[DFT-r2SCAN] Sc₈RuPd₅CuHg (P4/nmm): theoretical density = 7.24 g/cc, atomization energy per atom = 4.70 eV atom⁻¹, Fermi-level density of states = 0.547 per eV per atom
[DFT-r2SCAN] Ba₂Ru₇O₁₈ (P1̄): maximum local moment m_max = 1.20 μB, μ_0M_s = 0.00 T
[DFT-r2SCAN] Al28SiC20 (C2/m): theoretical density = 2.95 g/cc, atomization energy per atom = 5.44 eV atom⁻¹, Fermi-level density of states = 0.019 per eV per atom
[r2SCAN+rVV10] NaSb₂F₉ (P3c1): theoretical density = 3.89 g/cc, signed distance to the hull of all other phases (positive above) = 39 meV per atom, atomization energy per atom = 3.86 eV atom⁻¹
[HSEsol] YSc3O6 (Ia-3): theoretical energy band gap = 5.41 eV
[DFT-HSE06] Ga₂₄B₈N₃₁F (P1): theoretical density = 5.44 g/cc
[DFT-r2SCAN] Zn₄Te₅S (Pmmn), spin-paired calculation: theoretical density = 5.73 g/cc, atomization energy per atom = 2.31 eV atom⁻¹, Fermi-level density of states = 0.07 per eV per atom
[r2SCAN+U] TiVO₃ (R3̄): E_form = -2.90 eV atom⁻¹
[r2SCAN+rVV10] BiIn₃Te₄ (I4/mmm), (105) face: E_vac − EF = 4.31 eV
[r2SCAN+rVV10] BeCrV₅B₇As₂O₃₂ (P2), (001) face (remark: from the mean of two faces 1.4 eV apart): semilocal IP = 9.27 eV, semi-local DFT electron affinity (EA) = 6.96 eV
[r2SCAN+rVV10] GaVI2Cl (Cmcm): theoretical density = 4.75 g/cc, signed distance to the hull of all other phases (positive above) = 112 meV per atom, atomization energy per atom = 3.24 eV atom⁻¹
[DFT-r2SCAN] KNa₇GdGa₅Ge₆O₂₄(BH₄)₂ (P1): shear elastic modulus = 17 GPa, Young's modulus E = 46 GPa
[RPA on RPBE's orbitals, for r2SCAN's lowest face] rocksalt magnesium oxide: surface energy in the random phase approximation = 1.06 J/m^2
[DFT-r2SCAN] Mn5Ge (Cmmm): theoretical density = 6.90 g/cc, signed distance to the hull of all other phases (positive above) = 23 meV per atom, atomization energy per atom = 3.42 eV atom⁻¹, Fermi-level density of states = 0.66 per eV per atom
[DFT-HSE06] Zr₅Mo₁₁TcSbO₄₈ (Cm): theoretical minimum vertical gap between the valence and conduction bands = 2.38 eV, theoretical band gap in the presence of spin-orbit coupling = 2.36 eV
[SCAN] corundum-type vanadium sesquioxide: theoretical energy band gap = 0.35 eV [lab value: V2O3 (C2/c): band gap 0.6 eV (at an unstated temperature)]
[DFT-r2SCAN] Ni₄ZnGa₃ (Im3̄m): average volume per atom = 11.8 Å3/atom
[DFT-r2SCAN] HoCuZn2O4 (P-3m1): E_form = -2.11 eV atom⁻¹
[DFT-r2SCAN] LuCoB₄ (Pbam): net magnetization = 0.00 Bohr magnetons per atom
[DFT-r2SCAN] La₃YMg₂Te₂Se₆ (P2₁/c): bulk modulus K = 29 GPa
[the study of adsorption in HSE06+D4 (starting from r2SCAN+rVV10's structures)] Rb₃VSe₃S (Pnma), (001) face, slab: large: energy of adsorption of hydrogen from D4-corrected HSE06 = -0.16 eV
[r2SCAN+rVV10] Hg2In8SnSe3S13 (R3m): shear elastic modulus = 23 GPa, Young's modulus E = 61 GPa
[DFT-r2SCAN] dinickel nitride (P4/mmm): shear elastic modulus = 85 GPa, Young's modulus E = 229 GPa
[DFT-r2SCAN] γ-MoC (P-6m2), (11-20) surface, slab: large: adsorption energy of H₂O calculated with the r²SCAN functional = -1.16 eV, adsorption energy of NH₃ calculated with the r²SCAN functional = -1.40 eV, H₂O adsorption energy minus NH₃ adsorption energy with the r2SCAN meta-GGA functional = 0.24 eV